Computed values

Calculations on Pb2TiSnO6 [Amm2] with PBEsol yield a mean electron effective mass of 1.13 electron masses.

Calculations on WMoSSe3 [P3m1] (+1% uniaxial strain along [11-20]) with GFN1-xTB (tight binding) yield a mean electron effective mass of 0.91 electron masses.

With PBEsol, we obtain for LaYLu2O6 [P-3m1] a mean electron effective mass of 0.44 electron masses.

With vdW-DF-C09, we obtain for Hf2ZrSnO8 [P1] a mean electron effective mass of 1.38 electron masses.

Calculations on indium(III) phosphate (InPO4) [P3121] (+3% shear strain between [1-100] and [11-20]) with r2SCAN+rVV10 yield a mean electron effective mass of 0.48 electron masses.

With r2SCAN+rVV10, we obtain for tetragonal bismuthyl iodide a mean electron effective mass of 0.30 electron masses.

Calculations on γ-magnesium orthogermanate (+2% biaxial strain in the (110) plane) with LDA yield a mean electron effective mass of 0.31 electron masses.

Calculations on K2CuClBr2 [P3m1] with PBE yield a mean electron effective mass of 0.38 electron masses.

With LDA, we obtain for Cd2Zn6S6TeSe [Pm] (+3% biaxial strain in the (100) plane, other dimensions held) a mean electron effective mass of 0.09 electron masses.

With PBE, we obtain for alpha-lithium metaaluminate (+1.5% biaxial strain in the (0001) plane) a mean electron effective mass of 0.50 electron masses.

With PBE, we obtain for GaBiO3 [R-3c] a mean electron effective mass of 0.45 electron masses.

With PBEsol, we obtain for α-Al2O3 [R-3c] (-1.2% biaxial strain in the (0001) plane) a mean electron effective mass of 0.38 electron masses.

With PBEsol, we obtain for ScIn3Ga2P6 [Cm] a mean electron effective mass of 0.12 electron masses.

Calculations on cubic SrTiO3 [Pm-3m] (-4.5% biaxial strain in the (111) plane, other dimensions held) with r²SCAN yield a mean electron effective mass of 0.54 electron masses. In the lab, SrTiO3 (Pm-3m) shows an electron mass of 1.5 mₑ (a cyclotron mass, at a low temperature, by quantum oscillations, on electron-doped single crystals).

With PBEsol, we obtain for a free-standing 2D crystal of manganese diiodide (MnI2) (-1% uniaxial strain along a shortest lattice vector) (remark: doubtful) a mean electron effective mass of 0.90 electron masses.

With PBEsol, we obtain for BZO (BaZrO3) [I4/mcm] (-0.5% uniaxial strain along [001]) a mean electron effective mass of 0.50 electron masses.

Calculations on a free-standing 2D crystal of platinum ditelluride (PtTe2) with PBEsol (remark: doubtful) yield a mean electron effective mass of 0.21 electron masses.

Calculations on K2Pb2Se5 [C2/c] with PBE (remark: doubtful) yield a mean electron effective mass of 0.19 electron masses.

With PBEsol, we obtain for 6H-zinc(II) selenide [P63mc] a mean electron effective mass of 0.09 electron masses. Experimentally, ZnSe (F-43m) has an electron mass of 0.145 m_e (single crystal, polaron mass, cyclotron resonance).

Calculations on 3R-ScCuO2 with LDA yield a mean electron effective mass of 0.65 electron masses.

Calculations on Li5SbO [F-43m] with PBE+D3 yield a mean electron effective mass of 0.13 electron masses.

With r2SCAN+D3(BJ), we obtain for stannic oxide (SnO2) [I-4] a mean electron effective mass of 0.52 electron masses. In experiments on SnO2 (P42/mnm), the electron mass is 0.3 m_e (density-of-states).

Calculations on thallium hexachlorostannate (Tl2SnCl6) [Fm-3m] (+1.6% biaxial strain in the (110) plane) with r²SCAN yield a mean electron effective mass of 0.50 electron masses.

Calculations on lead diselenite (PbSe2O5) [P21/c] (-1% uniaxial strain along [010]) with r2SCAN+rVV10 yield a mean electron effective mass of 1.64 electron masses.

With PBEsol, we obtain for titanium orthosilicate (TiSiO4) [P2] (-1.5% biaxial strain in the (001) plane) (remark: doubtful) a mean electron effective mass of 5.15 electron masses.

With non-SCC DFTB+LJ (tight binding), we obtain for h-boron nitride [P63/mmc] (+2% biaxial strain in the (0001) plane, other dimensions held) a mean electron effective mass of 0.61 electron masses.

With PBE+D3(BJ), we obtain for rock-salt zinc(II) oxide (-0.8% biaxial strain in the (001) plane) a mean electron effective mass of 0.18 electron masses. When unstrained ZnO (phase not stated) is measured, the electron mass is 0.24 m_e (single crystal, bare mass, above LO phonon frequency, Faraday effect).

With mBJ, we obtain for ScAl5N6 [C2/m] (+2% uniaxial strain along [010]) a mean electron effective mass of 0.62 electron masses.

Calculations on Ga3Al3P2As4 [P3m1] (+2.25% shear strain between [1-100] and [0001]) with optB88-vdW yield a mean electron effective mass of 0.10 electron masses.

Calculations on monoclinic lithium metazirconate [C2/c] (+1.5% biaxial strain in the (001) plane) with PBE yield a mean electron effective mass of 0.79 electron masses.

Calculations on SnGeSi4N8 [Pm] (-3% biaxial strain in the (001) plane) with GFN1-xTB (tight binding) (remark: doubtful) yield a mean electron effective mass of 1.63 electron masses.

With PBE+D4, we obtain for Cs2LiGaH4F2 [C2/m] a mean electron effective mass of 0.60 electron masses.